Computed values

r2SCAN meta-GGA run on OsZnGaGe in #102 finished: E_f = -0.12 eV atom⁻¹
r2SCAN+U run on Mg2Cr2VO2(PO4)3 in P1 finished: shear modulus = 85 GPa, E-modulus = 215 GPa
r2SCAN+U run on PbCuGe2O6 in #14 finished: mass density = 6.70 g/cm^3, energy relative to competing phases = 28 meV/atom
r2SCAN+U run on LiMo2O6 in P-1 finished: shear modulus = 57 GPa, E-modulus = 146 GPa
Boltzmann equation in r2SCAN+rVV10, with As's mass set to 121.8 run on AuAsTe in #15, temperature: 300, mass of: As, mass: 121.8 finished: average lattice thermal conductivity at 300 K (BTE, r2SCAN) with the atomic mass of one element changed = 3.40 W/m-K, r2SCAN Boltzmann-transport lattice thermal conductivity κ_l along the best-conducting direction at 300 K after mass substitution on one element = 4.63 W/m-K, κ_lat along the lowest-conductivity axis (T = 300 K, BTE, r²SCAN, mass of one atomic species changed) = 1.72 W/m-K, ratio of maximum to minimum directional lattice thermal conductivity at 300 K from the Boltzmann transport equation with r2SCAN and an altered atomic mass for one element = 2.69, κ_lat (avg., isotopically pure, 300 K, r2SCAN-BTE, mass of one element modified) = 3.42 W/m-K, mean phonon Γ/ω at 300 K (r2SCAN BTE, atomic mass of one species altered) = 0.86 %
HSE06 hybrid DFT run on Ca2Te7O16 in #5 finished: E_f = -1.31 eV atom⁻¹
HSE06 hybrid DFT run on ZnGa2SnN4 in #121 finished: E_f = -0.24 eV atom⁻¹
r2SCAN meta-GGA run on AgZnGeTe3 in #14 finished: mass density = 5.52 g/cm^3, energy relative to competing phases = 36 meV/atom, cohesive energy = 2.72 eV atom⁻¹
r2SCAN+rVV10 run on CuPt2O3 in #66 finished: E_f = -0.62 eV atom⁻¹
r2SCAN+rVV10 run on CoZn2Sn in #136 finished: mass density = 7.67 g/cm^3, energy relative to competing phases = 133 meV/atom, cohesive energy = 2.88 eV atom⁻¹, density of states at the Fermi level = 0.20 per eV per atom
r2SCAN meta-GGA run on BaTb2PdO5 in #62 finished: V/N = 14.5 Å^3/atom; vs experimental value: BaTb2PdO5 (P4/mbm): volume 14.06 Å³/atom (diffraction)
r2SCAN+rVV10 run on ScHO in #14 finished: bulk modulus K = 112 GPa
r2SCAN meta-GGA run on NaBa4Y2B8O18Cl3 in #102 finished: magnetic moment per atom = 0.00 Bohr magnetons per atom
r2SCAN+U run on YWO4 in #65 finished: bulk modulus K = 195 GPa
r2SCAN meta-GGA run on Lu5RhAu9 in #107 finished: E_f = -0.87 eV atom⁻¹
Boltzmann equation in r2SCAN run on ScIn2Ga3O9 in P63cm, temperature: 300 finished: orientation-averaged phonon thermal conductivity at 300 K from r²SCAN Boltzmann transport calculations = 10.98 W/m-K, r2SCAN phonon thermal conductivity κ_ph in the direction of poorest heat conduction at 300 K = 9.90 W/m-K, max/min LTC anisotropy at 300 K (DFT-r2SCAN + BTE) = 1.31, average relative linewidth ⟨Γ/ω⟩ at 300 K from the r2SCAN phonon Boltzmann equation = 1.75 %, off-diagonal fraction κ_OD/κ_L at 300 K (BTE, r2SCAN) = 6.06 %
HSE06+D3 run on SbOCl2 in #70 finished: magnetic moment per atom = 0.00 Bohr magnetons per atom
HSE06 hybrid DFT run on magnesium oxide in #225, temperature: 300 finished: lattice thermal conductivity along the most conductive direction at 300 K from the Boltzmann transport equation with HSE06 = 54.30 W/m-K, isotropic average of κ_l at 300 K in the absence of isotopic disorder (HSE06 Boltzmann transport calculation) = 60.98 W/m-K, 4ph share of the total scattering rate of heat-carrying phonons at 300 K (HSE06 phonon BTE) = 10.5 %, κ-weighted median phonon MFP (HSE06, BTE, 300 K) = 43.5 nm, lattice thermal conductivity along the a axis at 300 K from the Boltzmann transport equation with HSE06 = 54.30 W/m-K, κ_L along b at 300 K (BTE, HSE06) = 54.30 W/m-K; vs experimental value: thermal conductivity 37.7 W/(m K) (cubic, 311 K)
r2SCAN meta-GGA run on HfTaNb2C3N in #123 finished: E_f = -0.96 eV atom⁻¹
r2SCAN meta-GGA run on MnAl6C5 in #13 finished: largest local moment = 4.12 μB, saturation magnetization = 0.00 T, magnetic energy difference ΔE = E_other − E_FM (lowest-energy other order) = -71 meV per magnetic atom
r2SCAN meta-GGA run on FeCoGe2 in #4 finished: V/N = 12.5 Å^3/atom
r2SCAN meta-GGA run on gallium nitride in #156, carriers: holes, per-atom: 0.05 finished: r2SCAN superconducting transition temperature at a doping of 0.05 holes per atom = 2.6 K, T_c (anisotropic, r2SCAN, 0.05 holes/atom) = 2.6 K, electron-phonon coupling strength calculated with r2SCAN at a hole concentration of 0.05 per atom = 0.46, logarithmic average phonon frequency ω_log at 0.05 holes per atom in r2SCAN = 29.3 meV
HSE06 hybrid DFT run on CaCdSi in #216 finished: calculated E_gap = 0.96 eV
HSE06 with independent particles run on calcite-type FeBO3 in R-3c, wavelength: 193 finished: linear absorption coefficient at a wavelength of 193 nm from HSE06 hybrid-functional bands = 36.91 per μm, HSE06 high-frequency dielectric constant in the independent-particle approximation = 3.95, HSE06 Abbe number = 17.8